Calculated properties

Within vdW-DF2, rock-salt NbC (space group Fm-3m) is found to have a magnetic moment of 0.0 Bohr magnetons per atom.
In6S7 (space group P2_1/m) (on the r2SCAN structure) was studied in HSE06, where its theoretical E_g^dir equals 0.81 eV. Measurements on it find a band gap of 0.75 eV (intrinsic dark conductivity).
PdCrO2 delafossite was studied in MS2, where its G_iso equals 74.5 GPa, its Young's modulus (isotropic average) equals 198 GPa, its isotropic Poisson's ratio equals 0.328, its elastic stiffness coefficient c11 equals 254 GPa, its elastic stiffness coefficient c12 equals 106 GPa and its elastic stiffness coefficient c13 equals 144 GPa.
Within vdW-DF2, BaMnF4 (space group Cmc2_1) is found to have a ΔE_f of -3.5 eV/atom.
Within revPBE+D3, α-Fe2O3 (space group R-3c) is found to have a volume per atom of 10 Å3/atom. Measurements on Fe2O3 (R-3c) find a volume of 10.06 Å³/atom (diffraction).
MgCu2-type TmPt2 was studied in rVV10 (remark: 4f moments left out), where its magnetic moment equals 0.0 Bohr magnetons per atom.
Within r2SCAN, marcasite-type OsP2 is found to have a volume per atom of 15 Å3/atom. Experimentally, it has a volume of 14.45 Å³/atom (120 K, diffraction).
Na2Ti6O13 (space group C2/m) was studied in LAK, where its ΔE_f equals -3.2 eV/atom. Experiment gives Na2Ti6O13 (C2/m) a formation enthalpy of -6320 kJ/mol (powder, 298.15 K, hydrofluoric acid solution calorimetry).
CdCl2-type NiCl2 (space group R-3m) was studied in PBE, where its a equals 3.495 Å and its unit-cell parameter c equals 20.061 Å. In experiments on NiCl2 (R-3m), a = 3.47 Å.
LaCu2 (space group P6/mmm) was studied in SCAN, where its volume per atom equals 20 Å3/atom. When it is measured, the volume is 20.81 Å³/atom (diffraction).
Cs2SnI6 double perovskite was studied in vdW-DF2 (remark: the same as without the splitting, since it is a metal in vdW-DF2), where its highest zone-center phonon frequency with LO-TO splitting equals 126 cm-1.
powellite (CaMoO4) was studied in r2SCAN, where its theoretical E_gap equals 3.8 eV. In the lab, it shows a band gap of 4.76 eV (single crystal, optical absorption edge).
Within B3LYP, Li3NiCoMnO6 (space group C2) is found to have an a of 4.996 Å, a unit-cell edge length b of 8.632 Å, a unit-cell parameter c of 5.050 Å and a beta of 109.41 deg.
Li2CdGeS4 (space group Pmn21) was studied in optB88-vdW, where its a equals 7.812 Å, its unit-cell edge length b equals 6.825 Å and its unit-cell parameter c equals 6.425 Å. When it is measured, a = 7.737, b = 6.85, c = 6.369 Å (296 K, diffraction, on the paper's own axes).
CaMgSi (space group Pnma) was studied in HSE06, where its theoretical E_gap equals 0.3 eV. Measurements on it find a band gap of 0.26 eV (photoemission).
mixed-valence perovskite CsAuCl3 was studied in vdW-DF3-opt2, where its volume per atom equals 29 Å3/atom. Experimentally, it has a volume of 30.49 Å³/atom (diffraction).
Within PBE0, Reuss's bound, as under hydrostatic pressure, AgAuTe4 (space group P2/c) is found to have a bulk modulus B_0 of 27 GPa. When it is measured, the bulk modulus is 41.1 GPa (low-pressure monoclinic P2/c, single crystal, 300 K, high-pressure XRD).
Within RPBE, Heusler Ni2TiIn is found to have a volume per atom of 15 Å3/atom.
Within r2SCAN-L, zinc-blende CdTe is found to have an a of 6.574 Å. When CdTe (F-43m) is measured, a = 6.482 Å (zincblende, 298 K).
Ni2P (space group P-62m) was studied in HSEsol, where its ΔE_f equals -0.6 eV/atom. In the lab, Ni2P (P-62m) shows a formation enthalpy of -44 kcal/mol (298 K).
Within BEEF-vdW, CeSn3 (space group Pm-3m) is found to have an elastic stiffness coefficient c33 of 81.1 GPa, an elastic stiffness coefficient c44 of 38.8 GPa and an elastic stiffness coefficient c66 of 38.8 GPa.
VMoO5 (space group P4/n) was studied in LAK, where its spin contribution to the V magnetic moment equals 0.66 Bohr magnetons. In the lab, it shows an ordered moment of 0.41 μB (for V, 2 K, neutron powder diffraction).
sulvanite Cu3NbS4 (space group P-43m) was studied in BEEF-vdW, where its ΔE_f equals -0.6 eV/atom.
Within r2SCAN+rVV10, Reuss's bound at 300 K, rock-salt PbSe (space group Fm-3m) is found to have a bulk modulus B_0 of 51 GPa. Experimentally, PbSe (Fm-3m) has a bulk modulus of 54.1 GPa (298 K).
Within MS2, HgF2 (space group Fm-3m) is found to have an a of 5.550 Å. Experimentally, HgF2 (Fm-3m) has a = 5.551 Å (fluorite or antifluorite).
CsSnI3 (space group Pnma) was studied in r2SCAN+D3 (remark: it relaxed far from the starting structure), where its theoretical E_gap equals 0.8 eV.
GdAs (space group Fm-3m) was studied in rev-vdW-DF2, where its a equals 5.859 Å. As measured, it has a = 5.86 Å.
Within PET-OMat, Reuss's bound at 300 K, on a structure that the potential relaxed and DFT didn't, scheelite LiGdF4 is found to have a bulk modulus B_0 of 69 GPa. Measurements on it find a bulk modulus of 76 GPa (Birch-Murnaghan fit).
Within HSE06, B4C (space group Cm) is found to have an a of 8.736 Å, a unit-cell edge length b of 5.574 Å and a beta of 118.86 deg.
Within optB88-vdW, higher manganese silicide Mn15Si26 is found to have a ΔE_f of -0.3 eV/atom.
Within B3LYP, NaLiHSiB3O8 (space group P21/c) is found to have a ΔE_f of -2.5 eV/atom.
Nd2Te3 (space group Pnma) was studied in r2SCAN-L (remark: 4f levels left out), where its theoretical E_g^dir equals 0.22 eV. Experimentally, Nd2Te3 (Th3P4 type, I-43d) has a band gap of 0.6 eV.